Ca2AuN (space group Cmcm) / SCAN / calculated band gap 0.00 eV
double perovskite La2LiO6Ta, at 6 GPa / DFT-HSE06 / lattice constant a 5.544 Å / lattice constant b 5.652 Å / lattice constant c 9.579 Å / density 7.594 g/cm³ / mean distance to the nearest neighbour 2.060 Å / shortest distance from Ta to its first shell of neighbours 1.966 Å [experiment: La2LiO6Ta (P21/c): a = 5.621, b = 5.776 Å (powder X-ray diffraction, on the paper's own axes)]
Ag2Co2Se6Ti (space group P-31m, no. 162) / DFT-PBEsol / density 6.695 g/cm³ / mean distance to the nearest neighbour 2.482 Å / lattice constant a 6.045 Å / lattice constant c 6.703 Å / mean distance from the Co site to its 6 nearest neighbours 2.400 Å
VMnFeGa (space group P-43m) / DFT-r2SCAN (remark: doubtful: the cell isn't fully relaxed) / calculated band gap 0.00 eV
LaIr2Ga2 (space group I4/mmm) / DFT-HSE06 (remark: without LO-TO splitting) / highest zone-center phonon frequency 254 cm⁻¹
N3Zr4 (space group C2/m, no. 12) / DFT-PBEsol / density of states within about 0.2 eV of the Fermi level 0.361 states/eV per atom / shear modulus (Hill average) 114.3 GPa / Young's modulus (Hill average) 291.0 GPa / Poisson's ratio (Hill average) 0.273 / longitudinal speed of sound in a polycrystal 7.163 km/s / transverse speed of sound in a polycrystal 4.004 km/s
Cd4Pb6S5Se4Te (space group Pm, no. 6) / PET-MAD-S 1.6 (machine-learned potential) / volume 26.0 Å³ per atom
Hf2ReS3Se3 (space group Cm, no. 8), +1% biaxial strain in the (001) plane, other dimensions held / rVV10 / density of states within about 0.2 eV of the Fermi level 0.239 states/eV per atom / energy relative to the unstrained cell 1.454 meV/atom / mean in-plane stress, positive in tension 1.033 GPa
RbGaTe2 (space group Ama2) / DFT (LDA) / calculated smallest direct gap 1.294 eV
MnO6RaSe (space group P312, no. 149), at 6 GPa / DFT-HSE06 / largest spin moment on one atom 2.890 μB
BaO11Sb2Ta2 (space group Cm, no. 8) / DFT-r2SCAN / mean distance from the Ba site to its 6 nearest neighbours 2.804 Å
Br6CaK2Pb (space group Fm-3m, no. 225) / DFT-HSE06 / calculated smallest direct gap 4.633 eV / hole mass (harmonic mean over directions) 1.143 m_e